[PBEsol] InGaSb2P4 (space group Amm2): ΔHf = 0.02 eV/atom
[mBEEF] CdIn2SiAs4 (space group I-42m) (remark: doubtful: it includes the strain energy of another functional's geometry): ΔHf = -0.26 eV/atom
[LAK] K2SeCl4 (space group I4/mmm): ΔHf = -1.48 eV/atom
[HSE06] ordered Mg0.75Cd0.25O (space group Pmmm, no. 47): ΔHf = -2.28 eV/atom
[r2SCAN] AgTi (space group P-6m2): ΔHf = 0.04 eV/atom; vs measured: AgTi (P4/nmm): formation enthalpy = -3.199 kJ/mol, or -0.01658 eV/atom (powder, direct synthesis calorimetry)
[MACE-MPA-0 (machine-learned potential)] Ta3W3Li4 (space group Amm2) (remark: doubtful: it relaxed to a cell whose proportions differ from the given one's by over 8%): ΔHf = 0.43 eV/atom
[SevenNet-0 (machine-learned potential)] RbLaTl2I6 (space group R3): ΔHf = -1.35 eV/atom
[PET-OMAD-S (machine-learned potential)] Li4SrBi2 (space group R-3m, no. 166): ΔHf = -0.70 eV/atom
[LDA] CoIrGe2 (space group Pmn21) (remark: doubtful: it includes the strain energy of another functional's geometry): ΔHf = -0.24 eV/atom
[LDA] Ag2TeCl6 (space group R-3, no. 148): ΔHf = -0.66 eV/atom
[HSE06+D3(BJ)] Ca4AgAs (space group P2/m, no. 10): ΔHf = -0.45 eV/atom
[rev-vdW-DF2] LaLuCo2Si2 (space group Imma) (remark: doubtful: it includes the strain energy of another functional's geometry): ΔHf = -0.69 eV/atom